First-principles data

Crystal; Space group; System; experiment; Method; Result
α-La2S3; -; -; volume = 25.78 Å³/atom (diffraction); optB86b-vdW; volume 25 A^3/atom
Mg3Cd; P63/mmc; -; formation enthalpy = -22.6 kJ/mol for Mg3Cd (298 K); B3LYP; formation energy per atom -0.1 eV per atom
rock-salt YbS; -; on the r2SCAN structure; optical gap = 0.98 eV (optical spectroscopy); PBEsol-1/2; calculated energy band gap 0.0 eV
GaN (gallium nitride); -; -; band gap = 3.42 eV (wurtzite, 300 K); r²SCAN; calculated energy band gap 2.4 eV